First-principles data

Formula; Space group; Case; Theory; Result; measured
ordered In0.375Ga0.625P0.25As0.75; P1, #1; Pb replacing Ga (site 1 of 5), 1-in-10 replacement; r²SCAN; "lattice constant a 4.119 Å; lattice constant b 9.249 Å; lattice constant c 10.91 Å; mean distance from the doped site to its 4 nearest neighbours 2.766 Å; change in volume per atom 2.850 %"; -
Cs3As2Cl9; P-3m1, #164; -; HSE06; "lattice constant a 7.585 Å; lattice constant c 9.117 Å"; -
ordered In0.375Ga0.625Te0.125Se0.875; P3m1, #156; Al replacing Ga (site 3 of 5), 1-in-15 replacement; r²SCAN+D3(BJ); "lattice constant a 3.884 Å; lattice constant c 33.18 Å; mean distance from the doped site to its 4 nearest neighbours 2.508 Å; change in volume per atom 0.034 %"; -
Cu3V2O8; P-1; Zr substituting for V, 1 in 4; HSE06; "lattice constant a 5.251 Å; lattice constant b 5.485 Å; lattice constant c 6.565 Å; mean distance from the doped site to its 4 nearest neighbours 1.980 Å; change in volume per atom -0.819 %"; -
Hf3Ge2; P4/mbm, #127; Sb replacing Hf (4-fold site), 1-in-18 replacement; r²SCAN; "lattice constant a 7.145 Å; lattice constant c 3.681 Å; mean distance from the doped site to its 4 nearest neighbours 2.901 Å; change in volume per atom 0.276 %"; -
TiSi3C4; Amm2; V substituting for Ti, 1 in 6; r²SCAN; "lattice constant a 3.127 Å; lattice constant b 6.300 Å; lattice constant c 8.922 Å; mean distance from the doped site to its 4 nearest neighbours 1.953 Å; change in volume per atom -0.363 %"; -
ordered Cd0.5Hg0.5Se0.5Te0.5; P-4m2, #115; I replacing Te (next to 4 Hg), 1-in-8 replacement; r²SCAN; "lattice constant a 4.529 Å; lattice constant c 12.80 Å; mean distance from the doped site to its 4 nearest neighbours 3.147 Å; change in volume per atom 1.857 %"; -
BaZnGa; P-6m2, #187; -; r²SCAN; "lattice constant a 4.378 Å; lattice constant c 5.182 Å"; -
BaCa2Mg9; R-3m, #166; -; PBEsol; "lattice constant a 6.255 Å; lattice constant c 29.76 Å"; -
Ru2ZnAl3; P4/mmm; -; r²SCAN; "lattice constant a 3.107 Å; lattice constant c 8.501 Å"; -
SbPbF7; P-1; In substituting for Pb, 1 in 4; r²SCAN+rVV10; "lattice constant a 4.654 Å; lattice constant b 7.316 Å; lattice constant c 7.555 Å; mean distance from the doped site to its nearest neighbour 2.111 Å; change in volume per atom -0.733 %"; -
CaYNi2As2; P63/mmc, #194; -; r²SCAN; "lattice constant a 4.008 Å; lattice constant c 16.17 Å"; -
Ti2NbVO8; Immm, #71; -; r²SCAN; "lattice constant a 5.969 Å; lattice constant b 6.541 Å; lattice constant c 6.582 Å"; -
Ga7Te10; R32, #155; -; PBEsol; "lattice constant a 14.28 Å; lattice constant c 17.77 Å"; a = 14.323, c = 17.855 Å (diffraction)
FePt2Ni; P4/mmm, #123; Ir replacing Ni, 1-in-8 replacement; r²SCAN; "lattice constant a 3.851 Å; lattice constant c 3.683 Å; mean distance from the doped site to its 12 nearest neighbours 2.709 Å; change in volume per atom 0.949 %"; -
V3FePt12; P4/mmm, #123; Au replacing Pt (site 2 of 5), 8.33% Au-doped; PBEsol; "lattice constant a 3.879 Å; lattice constant c 15.50 Å; mean distance from the doped site to its 12 nearest neighbours 2.765 Å; change in volume per atom 0.885 %"; -